Simulation summary

With DFT-r2SCAN, we obtain for the (021) surface of Na2HfO3 in C2/m an E_surf of 1.04 J m-2.

Calculations on PtW in P4/mmm with DFT-PBEsol yield a formation energy from the elements of -0.20 eV per atom.

Measurements on CuCaSb (P63/mmc) find a volume of 23.29 Å³/atom (diffraction). With DFT-PBEsol, we obtain for CuCaSb in P4/nmm a volume per atom of 22.1 Å3/atom.

With r²SCAN+rVV10, we obtain for GaMoGe2 in I4/mmm a net magnetic moment μ of 0.00 Bohr magnetons per atom.

Calculations on Nb4Ti2CaN10 in Cm (compare: mixture) with DFT (LDA) yield a volume in the local-density approximation of 11.67 Å3/atom and an E_f (LDA) of -1.392 eV per atom.

With an independent-particle absorption spectrum (r²SCAN, shifted to HSE06's gap), we obtain for ordered Mg0.6Hg0.4BeF4 in I41/a (gap: HSE06, wavelength: 589, thickness: 500) a calculated optical absorption edge minus bandgap of 0.47 eV, a real part of the complex refractive index at 589 nm of 1.51 and a 589 nm birefringence of 0.005.

With r²SCANh, we obtain for ordered AgAlTe0.5S1.5 in C2 a calculated band gap of 2.69 eV.

Calculations on CaCs2Cl4 in I4/mmm with DFT-r2SCAN yield a formation energy from the elements of -2.52 eV per atom.